* CdSc2O4 [Fd-3m]: LAK (remark: doubtful: it includes the strain energy of another functional's geometry) formation energy -3.20 eV per atom
* TiPtSe4 [P2/m]: PBE (remark: doubtful: it includes the strain energy of another functional's geometry) formation energy -0.66 eV per atom
* Y6ScInN8 [P2/m], +0.5% biaxial strain in the (001) plane: optB88-vdW directional harmonic mean hole mass ⟨1/mh*⟩⁻¹ 0.441 m_0, total energy per atom referenced to zero strain 0.821 meV atom⁻¹, mean biaxial stress (tension positive) 1.842 GPa
* Fe3MnPt3Ni5 [Pmmm]: PBEsol calculated energy band gap 0.00 eV
* Cs2Ba3Sr3 [R3m]: PBE cell parameter a 7.235 Å, cell length c 35.48 Å, ρ_calc 2.913 g/cc, average distance from each atom to its closest neighbor 4.412 Å
* YCuSe2 [P21/c]: PBEsol minimum first-shell coordination distance d_min of Se 2.406 Å, longest Se–neighbour distance in the first coordination sphere 2.551 Å
* B3PAsSb [P3m1]: PBE+D3 formation energy 0.08 eV per atom
* Au3Zn [Pm-3m], on the lattice of Au3Cd: PET-OMat-S (machine-learned potential) lowest zone-centre optic mode frequency (negative when imaginary) 33.20 cm^-1
* Ti3Ta3C4N2 [P4mm], +3.6% shear strain between [110] and [001]: optB88-vdW density of electronic states g(E) within roughly 0.4 eV on either side of the Fermi level 0.364 states/eV per atom
* Pb2SSe [Pmm2]: PBEsol formation energy -0.53 eV per atom
* K5CsS6 [Amm2]: PBE me* 0.54 m_0
* K2CuSbCl6 [Fm-3m], on the lattice of K2CuSbBr6: HSE03 calculated energy band gap 1.70 eV
* SnReS4 [P3m1]: rev-vdW-DF2 total magnetic moment per atom 0.14 μB per atom
* Ga3N2As [P3m1], +0.5% biaxial strain in the (0001) plane: PET-OMat-S (machine-learned potential) V/N 15.3 Å³ per atom
* diniobium carbide (Nb2C) [P-3m1], +0.75% uniaxial strain along [11-20]: PET-OMAD-S (machine-learned potential) total energy per atom referenced to zero strain -0.383 meV atom⁻¹, σ (uniaxial, tension positive) -0.191 GPa
* LuTlPI [R3m], -2.4% biaxial strain in the (0001) plane: HSE06@PBE calculated lowest direct band-gap energy E_dir 3.186 eV
* LiPd [R-3m]: SevenNet-l3i5 (machine-learned potential) θD^el 287.8 K
* InAlO3 [R-3c]: r2SCAN calculated lowest direct band-gap energy E_dir 2.780 eV
* iron(II) oxide (FeO) [I-4m2], at 4.5 GPa: MS2 density of electronic states g(E) within roughly 0.4 eV on either side of the Fermi level 0.477 states/eV per atom, maximum local spin moment 2.824 μB [expt.: FeO (Fm-3m): ordered moment 4.03 μB (for Fe, for the composition Fe₀.₉₉O, at 8 K, by neutron diffraction, on a powder)]
* BaMnSb2 [I4/mmm]: SevenNet-l3i5 (machine-learned potential) V/N 31.0 Å³ per atom [expt.: volume 31.22 Å³/atom (diffraction)]
* ZrCd2 [I4/mmm], -1.5% biaxial strain in the (001) plane: PBEsol (remark: without LO-TO splitting) highest phonon wavenumber at q = 0 (without LO–TO splitting) 161 cm^-1
* SrSnZr2O6 [P4/mmm]: PBE V/N 14.5 Å³ per atom
* Pb3SnO [Pm-3m]: PBE formation energy -0.29 eV per atom
* CoVO4 [Cmmm], +0.5% biaxial strain in the (010) plane: PBEsol cell parameter a 6.191 Å, unit cell dimension b 6.223 Å, cell length c 2.819 Å, ρ_calc 5.316 g/cc, average distance from each atom to its closest neighbor 1.864 Å, minimum first-shell coordination distance d_min of V 1.881 Å
* Mg4H7F [Amm2]: LDA me* 0.44 m_0
* Pb5S4Se [R-3m], -0.8% uniaxial strain along [1-100]: PBE cell length c 52.55 Å, ρ_calc 7.486 g/cc, average distance from each atom to its closest neighbor 3.008 Å, minimum first-shell coordination distance d_min of Se 3.082 Å, longest Se–neighbour distance in the first coordination sphere 3.085 Å, avg. transverse strain εT 0.247 %
* BaSrHf2O6 [Amm2]: SevenNet-0+D3(BJ) (machine-learned potential) formation energy -3.50 eV per atom
* silica (SiO2) [C2], +1% biaxial strain in the (001) plane: PET-OMAD-S (machine-learned potential) V/N 17.5 Å³ per atom [expt.: unstrained SiO2 (P3221): volume 12.56 Å³/atom (298 K, diffraction)]
* In3AlSb2As2 [C2]: PBEsol V/N 29.6 Å³ per atom
* 8H-silicon carbide, +3% biaxial strain in the (10-10) plane: rSCAN calculated lowest direct band-gap energy E_dir 3.185 eV [expt.: unstrained SiC (cubic, F-43m): smallest direct gap 6.0 eV (300 K)]
* Hf3InN4 [Pm-3m]: PBEsol V/N 11.9 Å³ per atom
* NaAgCuF4 [Pc]: PBEsol+U total magnetic moment per atom 0.14 μB per atom